Calculated properties

PBEsol run on rhombohedral Cd3 Mg1 Se1 Te3 in R3m (remark: doubtful) finished: static dielectric constant = 10.6
PBEsol run on orthorhombic Al5 Pt1 Ti2 in Cmmm finished: near-Fermi-level density of states (DOS, window half-width ≈ 0.2 eV) = 0.387 states/eV per atom, Voigt–Reuss–Hill shear modulus = 87.68 GPa, isotropic Young's modulus in the Voigt–Reuss–Hill (VRH) scheme = 216.3 GPa, Voigt-Reuss-Hill Poisson ratio ν_VRH = 0.234, speed of sound (longitudinal, polycrystalline) = 6.556 km s⁻¹, polycrystalline transverse sound velocity = 3.865 km s⁻¹
MACE-MPA-0 (machine-learned potential) run on tetragonal La4 O8 Pd3 in I4/mmm finished: lowest Γ-point phonon frequency excluding acoustic modes (imaginary reported as negative) = -48.17 cm-1
HSE06 run on cubic Bi1 La1 Ni1 in F-43m, applied [001]–[110] shear of +1.2% finished: lowest Γ-point phonon frequency excluding acoustic modes (imaginary reported as negative) = 111.7 cm-1
r2SCAN run on ferroelectric LN in R3c, under biaxial strain of +2% in the (0001) plane (remark: without LO-TO splitting) finished: top zone-centre optical mode = 882 cm-1 [lab value: unstrained LiNbO3 (R-3): highest zone-centre phonon = 738 cm⁻¹ (powder, Raman scattering)]
r2SCAN+D3(BJ) run on trigonal Ba1 Sr2 Te3 in P-3m1 finished: average volume per atom = 39.0 Å^3/atom
LDA run on trigonal Ca1 F6 Lu1 Na1 in P3 finished: average volume per atom = 11.2 Å^3/atom
HSE06 run on cubic O1 Sc6 Y2 in Fm-3m finished: near-Fermi-level density of states (DOS, window half-width ≈ 0.2 eV) = 1.217 states/eV per atom
rev-vdW-DF2 run on trigonal Hf1 S6 Sn2 in P-3m1 (remark: without LO-TO splitting) finished: top zone-centre optical mode = 345 cm-1
PBEsol+D3(BJ) run on hexagonal titanium monoselenide (TiSe) in P63/mmc, uniaxial [0001] strain of +1% finished: lowest Γ-point phonon frequency excluding acoustic modes (imaginary reported as negative) = 182.8 cm-1
HSE06 run on Nb2Co3Ni3 in C222 finished: calculated E_gap = 0.00 eV
r2SCAN run on SrScCuTe3 in Cmcm, on the lattice of BaScCuTe3 finished: calculated direct band gap = 0.811 eV
MACE-MPA-0 (machine-learned potential) run on trigonal C3 Ge4 Sn1 in P3m1 finished: average volume per atom = 16.2 Å^3/atom
HISS+SOC run on tetragonal Au2 Ba1 O4 in I41/a finished: calculated E_gap = 3.97 eV
LDA run on orthorhombic O8 Si1 Sn2 Zr1 in Cmm2 finished: calculated E_gap = 1.98 eV
vdW-DF-cx run on cubic In1 Li1 Rh2 in Fm-3m finished: lowest Γ-point phonon frequency excluding acoustic modes (imaginary reported as negative) = 142.6 cm-1